- WNbS3Se (Cm), 2D sheet, 1L: PBE+D3(BJ) average nearest-neighbor distance 2.441 Å, height difference Δz between the highest and lowest atoms 3.290 Å, unit cell dimension a 3.276 Å, b-axis length 5.676 Å
- HfMoN2 (P-6m2): PET-OMat-S (machine-learned potential) elastic stiffness coefficient c44 118.8 GPa, Voigt-Reuss-Hill Poisson ratio ν_VRH 0.310, longitudinal acoustic velocity (polycrystalline average) 6.227 km s⁻¹, vt (polycrystal) 3.270 km s⁻¹, Debye characteristic temperature from elastic data 493.4 K
- NiCoFe2(110) surface (P4/mmm), 8.2 Å thick film: AM05 (remark: doubtful: it includes the strain energy of another functional's geometry) surface energy σ 2.57 J m⁻²
- ZrHf2S6, 2D sheet: PBEsol computed bandgap energy 1.06 eV
- GeBi2Te4, neutral bismuth-site vacancy (site 2 of 2) in a sheet, in-plane strain εxx = εyy = +1%, 28 atoms per cell, elemental reference states: PBE (remark: doubtful: it includes the strain energy of another functional's geometry) ΔEf 1.91 eV
- fcc cobalt: PBE mean density of states in a window of roughly ±0.2 eV centred on EF 1.113 states/eV per atom, average electron speed at the Fermi level 3.880 10⁵ m/s, spin polarization P close to the Fermi level -73.46 %, highest spin moment of any atom 1.717 Bohr magnetons [lab value: Co (cubic close-packed (fcc), nanocrystalline, Fm-3m): ordered moment = 1.8 μB (film, 21.6 nm, for Co, 300 K, SQUID magnetometry)]
- Sn2CdMgO6 (R3), indium substitutional on cadmium, 1 in every 4 substituted: LDA computed max. energy gap near EF 1.368 eV, computed highest occupied to lowest unoccupied eigenvalue gap 0.000 eV
- ordered Sb2Se0.5Te2.5 (P-1), neutral selenium on the tellurium site (site 1 of 3), 30 atoms per supercell, pure elements as reference: PBEsol ΔEf -0.13 eV
- B3P2N (Cmcm), sheet, 2 layers: rev-vdW-DF2 ionization potential 4.66 eV
- BiSb3S3Te3 (Cm): r2SCAN+rVV10 computed max. energy gap near EF 0.431 eV, computed highest occupied to lowest unoccupied eigenvalue gap 0.431 eV
- Si5C3 (P-43m), neutral silicon on the carbon site, 32-atom supercell, Si-rich conditions: PBEsol ΔEf 1.04 eV
- ordered Hf0.5Ti0.5Si2 (Amm2): AM05 mean density of states in a window of roughly ±0.2 eV centred on EF 0.242 states/eV per atom